formula, space group, system, theory, remark, V/N [Å³ per atom], expt.
2H-tungsten(IV) selenide, -, at 1.5 GPa, PBE+D3(BJ), -, 19.4, WSe2 (P63/mmc) at ambient pressure: volume = 20.26 Å³/atom (diffraction)
V2Pt2SSe7, P3m1, -, PBE+D3(BJ), -, 19.7, -
Pt3In3Sn2, Pmm2, "biaxial ε∥ = -1%, (100) plane", PBE, "doubtful: the k-mesh, or the interpolation on it, may be too coarse", 22.9, -
Ti4V4CN7, Amm2, -, MACE-MPA-0 (machine-learned potential), -, 9.1, -
WVO4, Cmmm, -1% biaxial strain in the (010) plane, PBE, -, 10.7, -
LaAgSTe, P21/c, "biaxial ε∥ = -0.8%, (010) plane", LDA, -, 23.8, -
spinel trihafnium tetranitride, -, -, MS2, -, 13.1, Hf3N4 (I-43d): volume = 10.75 Å³/atom (diffraction)
Sr2SO, P4/mmm, -, r2SCAN+rVV10, -, 22.8, -
SiGe, Imm2, uniaxial strain ∥ [100]: +0.8%, GFN1-xTB (tight binding), -, 23.2, -
In3GaN4, P3m1, "biaxial ε∥ = +1.5%, (0001) plane", PET-OMat-S (machine-learned potential), -, 15.3, -
Mg2Co3Ni3C2, P4mm, -, LDA, -, 10.3, -
Fe2CoNi, Pmmm, -, MACE-MPA-0 (machine-learned potential), -, 11.5, -